DFT results

DFT-PBEsol run on Hf3Zr3O2 (space group C2), -1% biaxial strain in the (001) plane finished: D(E) averaged from about 0.2 eV below to about 0.2 eV above EF = 0.653 states/eV per atom, total energy per atom referenced to zero strain = 3.164 meV/atom, ⟨σ∥⟩ (tension positive) = -2.815 GPa
DFT-PBE run on B1 aluminium nitride, P = 3 GPa finished: mean electronic dielectric constant ε∞ = 5.154; vs expt.: AlN (P63mc) at ambient pressure: electronic permittivity 4.6
SevenNet-0 (machine-learned potential) run on CaCd₂ZnO₄ (space group Pm, #6) finished: bulk elastic modulus = 88 GPa
DFT-PBEsol run on perovskite-type Sc₃InB, P = 3 GPa finished: atomic volume = 19.3 Å3/atom; vs expt.: Sc3InB (Pm-3m) at ambient pressure: volume 18.96 Å³/atom (diffraction)